{"formula": "stishovite (SiO₂)", "sg": "P4₂/mnm, no. 136", "measured": "optical gap = 8.75 eV (single crystal, 290 K, optical absorption threshold)", "xc": "GW (G₀W₀@LDA)", "calculated Eg [eV]": 8.04}
{"formula": "YSeH", "sg": "P6̄m2, no. 187", "case": "+2.4% axial strain along [112̄0] at fixed cross-section", "xc": "PBEsol", "calculated Eg [eV]": 1.24}
{"formula": "ordered Mo₀.₇₅W₀.₂₅S₁.₂₅Se₀.₇₅", "sg": "P3m1, no. 156", "xc": "HSE06@PBE", "calculated Eg [eV]": 1.05}
{"formula": "Mn3NiCu2Al6", "sg": "P2/m", "case": "at 6 GPa", "xc": "PBE", "calculated Eg [eV]": 0.00}
{"formula": "hafnium niobium carbide HfNbC₂", "sg": "P4/mmm, no. 123", "case": "+1.6% (100) biaxial strain", "xc": "PBEsol", "calculated Eg [eV]": 0.00}
{"formula": "4H-SiC", "sg": "P63mc", "case": "+0.8% biaxial strain in the (11-20) plane", "measured": "unstrained SiC (4H, P63mc): band gap = 3.26 eV (indirect)", "xc": "HSE06", "calculated Eg [eV]": 3.08}
{"formula": "TiSSe", "case": "sheet, +3% uniaxial strain in its plane, at right angles to a shortest lattice vector, other dimensions held", "xc": "WC", "calculated Eg [eV]": 0.00}
{"formula": "ordered Si₀.₁₂₅Ge₀.₈₇₅", "sg": "P4̄3m, no. 215", "case": "-1% (110) biaxial strain", "xc": "GW (G₀W₀@PBE)", "calculated Eg [eV]": 0.68}
{"formula": "titanium niobium germanide TiNbGe₂", "sg": "Cmmm, no. 65", "case": "-1% (001) biaxial strain", "xc": "PBE", "calculated Eg [eV]": 0.00}
{"formula": "Ti3Ni3Al2", "sg": "Pm", "case": "+2% biaxial strain in the (001) plane, other dimensions held", "xc": "LDA", "calculated Eg [eV]": 0.00}
{"formula": "VNb2CN2", "sg": "P-6m2", "xc": "r2SCAN", "calculated Eg [eV]": 0.00}
{"formula": "FeSi-type CrSi", "measured": "band gap = 0 eV (metallic, no gap)", "xc": "AM05", "calculated Eg [eV]": 0.00}
{"formula": "NiCoGeSi", "sg": "Pmmm, no. 47", "xc": "WC", "calculated Eg [eV]": 0.00}
{"formula": "ordered Ba₀.₅Sr₀.₅HfO₃", "sg": "P4/mmm, no. 123", "case": "in the unit cell of BaSrTi₂O₆", "xc": "WC", "calculated Eg [eV]": 3.71}
{"formula": "HfZr3Se8", "sg": "P-3m1", "xc": "HSEsol", "calculated Eg [eV]": 0.59}
{"formula": "cinnabar-type HgSe", "sg": "P3₁21, no. 152", "measured": "HgSe (F-43m): band gap = 0.0 eV (zero-gap material)", "xc": "HSEsol", "calculated Eg [eV]": 1.05}
{"formula": "Mg₂PCl", "sg": "R3m, no. 160", "xc": "LDA", "remark": "doubtful: the gap is so narrow that the bands may be crossed or inverted", "calculated Eg [eV]": 0.07}
{"formula": "ordered Cd₀.₅Zn₀.₅Se₀.₅Te₀.₅", "sg": "P3m1, no. 156", "case": "uniaxial strain ∥ [112̄0]: -0.8%", "xc": "HSE06@PBE", "calculated Eg [eV]": 1.53}
{"formula": "BeFeNi₂ intermetallic", "sg": "P4/mmm, no. 123", "case": "+2.25% (001) biaxial strain", "xc": "LDA", "calculated Eg [eV]": 0.00}
{"formula": "CsCl-type NaI", "measured": "NaI (phase not stated): band gap = 5.9 eV (single crystal, direct)", "xc": "r2SCANh", "calculated Eg [eV]": 3.66}
{"formula": "WMoS2Se2", "case": "sheet, +0.75% biaxial strain in its plane", "xc": "PBEsol", "calculated Eg [eV]": 1.52}
{"formula": "MoSeTe", "case": "sheet, +0.5% biaxial strain in its plane", "xc": "HSE06", "calculated Eg [eV]": 1.75}
{"formula": "ordered AlSb₀.₂₅As₀.₅P₀.₂₅", "sg": "P4̄2m, no. 111", "xc": "GW (G₀W₀@PBE)", "calculated Eg [eV]": 1.16}
{"formula": "cadmium manganese selenide CdMnSe₂", "sg": "Cm, no. 8", "case": "+2.25% axial strain along [001] at fixed cross-section", "xc": "r2SCAN", "calculated Eg [eV]": 1.48}